trigonal VSe2 (vanadium diselenide) (P-3m1, trigonal)
functional: DFT-LDA
electronic DOS in a window of about ±0.2 eV centered on the Fermi energy: 0.798 states/eV per atom
mean Fermi velocity ⟨v_F⟩: 3.065 10⁵ m/s
highest spin magnetic moment among all atomic sites: 0.002 Bohr magnetons

wolframite-type zinc tungstate
functional: DFT (PBE)
a-axis lattice constant: 4.736 Å
lattice parameter b: 5.818 Å
c: 4.967 Å
D_calc: 7.601 g/cm3
average nearest-neighbor distance: 1.891 Å
interaxial angle β in the conventional cell: 90.89 deg
experimental value: a = 4.68, b = 5.712, c = 4.933 Å (wolframite, powder x-ray diffraction, on the paper's own axes), density 7.872 g/cm³ (sanmartinite, X-ray density)